Task: estimate the PBEsol result for monoclinic GeHfO4 (space group P21/c, #14).
Answer: bulk modulus 220 GPa
As measured, GeHfO4 (I41/a) has a bulk modulus of 242 GPa.

Task: estimate the PBEsol result for Ga2Al2P3Sb (space group Cm) (remark: doubtful).
Answer: mean electronic relative permittivity 10.85 and long-wavelength refractive index (mean over directions) 3.293

Q: What does AM05 give for YCo2P2 (space group I4/mmm) (-0.8% biaxial strain in the (100) plane)?
A: The computed band gap is 0.00 eV.

Task: estimate the PBEsol result for tetragonal Sn2GaAg (space group P4/mmm, #123).
Answer: formation energy 0.02 eV/atom

Task: estimate the r2SCAN result for TiAgF6 (space group P-1) (+1.5% biaxial strain in the (001) plane).
Answer: lowest optical phonon at the zone centre (negative if imaginary) 87.34 cm⁻¹

Q: What does r2SCAN+D3(BJ) give for tetragonal Mg2RbKSb2 (space group P4mm, #99)?
A: The mean electronic relative permittivity is 6.540 and the long-wavelength refractive index (mean over directions) is 2.557.

Task: estimate the vdW-DF3-opt2 result for Mg2Mo3O8 (space group P63mc) (remark: doubtful: the cells may differ in a second way, such as a distortion that only some of them made, so their differences needn't come from the stated change).
Answer: computed smallest direct gap 0.853 eV

Task: estimate the LDA result for BaSrHf2O6 (space group Imm2).
Answer: formation energy -3.81 eV/atom

Q: What does PBEsol give for cubic Co4RhHf (space group F-43m, #216) (remark: without LO-TO splitting)?
A: The highest zone-center phonon is 360 cm-1.

Q: What does PBEsol give for trigonal Cu2LaSrAs2 (space group P-3m1, #164) (in the unit cell of SrLaPt2As2)?
A: The resistivity at 300 K is 63.5 μΩ cm.

Task: estimate the HSE12 result for SnSiGe2 (space group R3m) (remark: doubtful).
Answer: computed smallest direct gap 0.458 eV

Task: estimate the GLLB-SC result for tetragonal CdBeO2 (space group I-42d, #122) (-2% axial strain in the [100] direction).
Answer: computed smallest direct gap 3.093 eV

Q: What does PBEsol give for orthorhombic dicadmium stannate (space group Pbam, #55) (+2.25% axial strain in the [001] direction)?
A: The volume is 12.7 Å³/atom.
When unstrained Cd2SnO4 (Pbam) is measured, the volume is 12.51 Å³/atom (diffraction).

Task: estimate the HSE06 result for Rb2V2Br5Cl (space group Amm2) (remark: not the ground state).
Answer: magnetic moment 0.60 μB/atom

Task: estimate the r2SCAN+D3(BJ) result for H2InCl5 (space group P1).
Answer: formation energy -0.94 eV/atom

Task: estimate the PBEsol result for CdSnGeO5 (space group C2/c).
Answer: formation energy -1.58 eV/atom